First-principles data

HSE06+BSE predicts that AlGaSb2O8 (P2) (+1% biaxial strain in the (001) plane) has a BSE refractive index at 589 nm of 2.046.
PBEsol predicts that ZnAl2O4 spinel (Fd-3m) has a calculated E_gap of 3.97 eV.
HSE06 gives CsKNaLuF6 (I-4) a formation energy of -3.43 eV atom⁻¹.
r2SCAN predicts that beta-cristobalite SiO2 (I-42d) (+2% uniaxial deformation along [100]) has a volume per atom of 15.4 Å³ per atom. When unstrained SiO2 (P3221) is measured, the volume is 12.54 Å³/atom (diffraction).
r2SCAN predicts that CdZnGe2Bi4 (I-4) has a volume per atom of 33.2 Å³ per atom.
PET-OMat-S (machine-learned potential) predicts that ε-TaN (P-62m) (remark: without LO-TO splitting) has a top zone-centre optical mode of 662 cm-1.
SevenNet-l3i5 (machine-learned potential) predicts that Sr2TaNbO7 (Cm) (-1.5% isotropic strain within the (001) plane) has a volume per atom of 18.2 Å³ per atom.
PBEsol gives La3ScSe4O4 (C2) a bulk modulus K of 92 GPa.
r2SCAN gives SrGaInS4 (P4/nbm) (remark: without LO-TO splitting) a top zone-centre optical mode of 379 cm-1.
WC predicts that ZrRhNiCu (Pmmm) (+4.5% uniaxial deformation along [001]) has a N(E) within ~0.2 eV of E_F of 0.203 states/eV per atom and a Fermi velocity averaged over the Fermi surface of 3.969 10⁵ m/s.
r2SCAN predicts that Ta2HfAsP2 (Amm2) has a N(E) within ~0.2 eV of E_F of 0.591 states/eV per atom, a polarization-averaged intraband plasma energy of 3.176 eV and a product of resistivity and electron mean free path, averaged over directions of 17.76 10⁻¹⁶ Ω m².
HISS predicts that Bi4As2Se3O (Cm) has a calculated E_gap of 0.93 eV.
r2SCAN predicts that Ba2CaAl2As4 (C2/m) has a transverse sound velocity v_t of the polycrystalline aggregate of 2.457 km/s and a Θ_D (elastic) of 270.2 K.
PBEsol predicts that TaZr3CN3 (P4mm) has a lowest ω_opt(Γ) (< 0 if imaginary) of 118.6 cm-1.
rev-vdW-DF2 predicts that CoNi2Ag (R-3m) (remark: doubtful: it includes the strain energy of another functional's geometry) has a formation energy of 0.20 eV atom⁻¹.
r2SCAN predicts that Mn3FeAl6 (Amm2) (remark: doubtful: it relaxed to a cell whose proportions differ from the given one's by over 8%) has a Hill-averaged Poisson ratio of 0.338, a polycrystalline P-wave velocity of 5.922 km/s, a transverse sound velocity v_t of the polycrystalline aggregate of 2.929 km/s and a Θ_D (elastic) of 408.7 K.
PBEsol gives Zn2HgSe2Te (Cm) (remark: doubtful: it relaxed to a cell whose proportions differ from the given one's by over 8%) a volume per atom of 26.2 Å³ per atom.
r2SCAN-L gives SiTe (P6_3/mmc) a calculated E_gap of 0.00 eV. Experimentally, SiTe (amorphous) has an optical gap of 1.24 eV (mobility edge to mobility edge transition, pump-probe reflectivity).
LC-ωPBE predicts that AlN (Fm-3m) (+1% biaxial strain in the (001) plane) has a calculated smallest direct gap of 12.85 eV. In experiments on AlN (F-43m), the smallest direct gap is 5.93 eV (film, spectroscopic ellipsometry).
r2SCAN gives isoferroplatinum (FePt3) (+0.8% isotropic strain within the (001) plane) (remark: not the ground state) a lowest ω_opt(Γ) (< 0 if imaginary) of 100.9 cm-1.
HSE06 gives Mg6TeS5 (Pm) a calculated E_gap of 2.77 eV.
B3PW91 gives LiGeP (R3m) a calculated E_gap of 1.34 eV.
rVV10 predicts that hexagonal MoTe2 (-1% uniaxial deformation along [0001]) (remark: without LO-TO splitting) has a top zone-centre optical mode of 274 cm-1. As measured, unstrained MoTe2 (P63/mmc) has a highest zone-centre phonon of 290 cm⁻¹ (micro-Raman).
PBEsol predicts that CdHgS2 (I-42d) (+1% biaxial strain in the (100) plane) has a volume per atom of 25.1 Å³ per atom.
PBEsol gives FeB-type TiSi (Pnma) (+1% biaxial strain parallel to (001), zero out-of-plane strain) a N(E) within ~0.2 eV of E_F of 0.304 states/eV per atom, a strain energy of 3.318 meV/atom and an average in-plane normal stress (+ tensile, − compressive) of 3.590 GPa.
MACE-MPA-0+D3(BJ) (machine-learned potential) predicts that SnCl3Br (Pmn2_1) has a lowest ω_opt(Γ) (< 0 if imaginary) of 24.13 cm-1.
HSE06 predicts that InAl4P4As (R3m) has a calculated smallest direct gap of 2.814 eV.
HSE06 predicts that tetragonal TlInTe2 (I4/mcm) has a calculated smallest direct gap of 1.200 eV.
PET-MAD-S 1.6 (machine-learned potential) gives W5Ti3 (P-4m2) a Voigt–Reuss–Hill shear modulus of 92.79 GPa, an E_Hill of 241.8 GPa, a stiffness matrix element C11 of 399.9 GPa, a stiffness matrix element C12 of 99.65 GPa, a stiffness matrix element C13 of 120.8 GPa and a stiffness matrix element C33 of 357.5 GPa.
BEEF-vdW predicts that BaMgZrSe4 (P4/nbm) has a calculated smallest direct gap of 2.426 eV.
HSE06 predicts that ilmenite-type ZnSnO3 (R-3) has a calculated E_gap of 3.42 eV. Experimentally, it has a band gap of 3.7 eV (powder, optical absorption).
EV93 predicts that LiBeAs (P6_3/mmc) has a N(E) within ~0.2 eV of E_F of 0.104 states/eV per atom.